DFT results

- HgSrAsI [R$\bar{3}$m, No. 166]: optB88-vdW lowest zone-centre optic mode frequency (negative when imaginary) 16.87 cm^-1
- scandium orthovanadate [C2/m, No. 12]: WC (remark: doubtful) hole effective mass m$_{h}$* harmonically averaged over directions 2.928 m_0
- TlGaSrS$_{4}$ [P4/nbm, No. 125]: r²SCAN0 volume per atom 24.8 Å³ per atom
- BaZn2N2 [P-3m1]: BEEF-vdW (remark: without LO-TO splitting) maximum zone-center phonon frequency (no LO-TO splitting) 436 cm^-1
- Al$_{2}$ZnAgLa [Imm2, No. 44]: AM05 density of states within about 0.2 eV of the Fermi energy 0.482 states/eV per atom
- ZnRb$_{4}$P$_{2}$ [R$\bar{3}$m, No. 166]: r²SCAN+SOC volume per atom 38.4 Å³ per atom
- ZrNi2Si2 [I4/mmm], -0.75% uniaxial strain along [001]: r²SCAN+rVV10 volume per atom 13.5 Å³ per atom; vs lab value: unstrained ZrNi2Si2 (I4/mmm): volume = 13.61 Å³/atom (diffraction)
- Mn2YBiO6 [R3], on the lattice of Mg2YBiO6: DFT (PBEsol) lowest zone-centre optic mode frequency (negative when imaginary) 107.7 cm^-1
- magnesium carbodiimide [R$\bar{3}$m, No. 166], [0001] axis strained uniaxially by +1%: QSGW calculated band gap 7.17 eV
- GaW [Cmcm, No. 63]: mBEEF density of states within about 0.2 eV of the Fermi energy 0.649 states/eV per atom, avg. Fermi velocity v$_{F}$ 4.411 10⁵ m/s
- ordered K$_{0.5}$Rb$_{0.5}$GaTe$_{2}$ [I422, No. 97]: DFT-LDA volume per atom 30.2 Å³ per atom
- AgTlSe2 [R-3m], +2.4% biaxial strain in the (11-20) plane: DFT (PBEsol) lowest zone-centre optic mode frequency (negative when imaginary) 56.24 cm^-1
- lead diselenide [Pnnm, No. 58]: hybrid DFT (HSE06) formation energy per atom -0.33 eV atom⁻¹
- K3HCl2 [P-3m1], -1.5% uniaxial strain along [11-20]: PET-OMat-S (machine-learned potential) volume per atom 29.5 Å³ per atom
- Pt$_{2}$W [Immm, No. 71], (001) biaxial strain, ε$_{∥}$ = +3%, ε$_{⊥}$ = 0: EAM (force field) (remark: without LO-TO splitting) maximum zone-center phonon frequency (no LO-TO splitting) 125 cm^-1
- Pd2Cl5F3 [Cm]: WC volume per atom 18.5 Å³ per atom
- CoMo$_{4}$P [I422, No. 97]: DFT (PBEsol) ρ$_{0λ}$ within the basal plane 15.66 10⁻¹⁶ Ω m², ρ$_{0λ}$ along c 15.30 10⁻¹⁶ Ω m², ν$_{H}$ 0.327, polycrystalline P-wave velocity 6.745 km/s, aggregate shear-wave velocity V$_{S}$ 3.422 km/s, θ$_{D}$^el 478.2 K
- strontium triarsenide [C2/m, No. 12]: DFT (r2SCAN) lowest zone-centre optic mode frequency (negative when imaginary) 49.33 cm^-1
- zirconium disulphide [R$\bar{3}$m, No. 166], (0001) in-plane biaxial strain of -1%: r²SCAN+D3(BJ) (remark: without LO-TO splitting) maximum zone-center phonon frequency (no LO-TO splitting) 361 cm^-1; vs lab value: unstrained ZrS2 (1T trigonal, P-3m1): highest zone-centre phonon = 334 cm⁻¹ (300 K, micro-Raman spectroscopy)
- rocksalt magnesium selenide [Fm$\bar{3}$m, No. 225], [111] axis strained uniaxially by -1%: DFT (r2SCAN) lattice parameter along the a axis 5.453 angstrom, volumetric mass density 4.230 g/cc, average nearest-neighbor distance 2.727 angstrom, shortest center-to-vertex distance in the Mg coordination polyhedron 2.727 angstrom, d$_{max}$ from Mg to its first coordination shell 2.727 angstrom, ⟨ε$_{⊥}$⟩ 0.213 %; vs lab value: unstrained MgSe (rock salt, Fm-3m): a = 5.46 Å (300 K, X-ray diffraction), density = 4.2 g/cm³
- diyttrium triselenide [C2/m, No. 12], (001) in-plane biaxial strain of -1.5%: PET-OMat-S (machine-learned potential) volume per atom 28.6 Å³ per atom
- ordered Ga$_{1.5}$Al$_{0.5}$NAs [P3m1, No. 156]: PET-OMat-S (machine-learned potential) (remark: without LO-TO splitting) maximum zone-center phonon frequency (no LO-TO splitting) 535 cm^-1
- InAl$_{4}$P$_{3}$Se$_{3}$ [Pmm2, No. 25]: r²SCAN+D3(BJ)-ATM formation energy per atom -0.78 eV atom⁻¹
- PbZnSn2Se4 [Pmmm]: hybrid DFT (HSE06) (remark: doubtful: it includes the strain energy of another functional's geometry) formation energy per atom -0.45 eV atom⁻¹
- Pd2Si [Fm-3m]: hybrid DFT (HSE06) lowest zone-centre optic mode frequency (negative when imaginary) 158.7 cm^-1
- Mg$_{4}$GeS$_{5}$ [I4, No. 79]: DFT (PBEsol) hole effective mass m$_{h}$* harmonically averaged over directions 0.237 m_0, Voigt–Reuss–Hill shear modulus 50.43 GPa, Young's modulus (Voigt–Reuss–Hill average) 123.8 GPa, elastic stiffness constant C$_{11}$ 151.8 GPa, elastic stiffness constant C$_{12}$ 43.29 GPa
- sodium aurate [Cmcm, No. 63]: DFT (r2SCAN) formation energy per atom -0.89 eV atom⁻¹
- ZnSnSb2 [I-42d], +2.4% biaxial strain in the (001) plane: DFT-LDA lowest zone-centre optic mode frequency (negative when imaginary) 49.25 cm^-1
- V$_{3}$TaS$_{4}$Se$_{4}$ [P3m1, No. 156]: HSE06+D3(BJ) (remark: doubtful) volume per atom 18.1 Å³ per atom
- IrNaTe$_{2}$ [P6$_{3}$/mmc, No. 194], (0001) in-plane biaxial strain of -0.75%: DFT (r2SCAN) volume per atom 25.9 Å³ per atom
- AgNiSr$_{2}$Si$_{6}$ [Amm2, No. 38]: MACE-MPA-0 (machine-learned potential) Voigt–Reuss–Hill shear modulus 35.84 GPa, Young's modulus (Voigt–Reuss–Hill average) 93.24 GPa, Γ-point frequency of the computational cell's topmost phonon branch 322.3 cm^-1, ΔH$_{mix}$ relative to SrAgSi$_{3}$ (I4mm) and SrNiSi$_{3}$ (I4mm) -10.28 meV atom⁻¹, ν$_{H}$ 0.301, polycrystalline P-wave velocity 5.256 km/s
- ordered Ba$_{0.25}$Sr$_{0.75}$S$_{0.25}$Se$_{0.75}$ [Pmmm, No. 47]: DFT (r2SCAN) formation energy per atom -2.38 eV atom⁻¹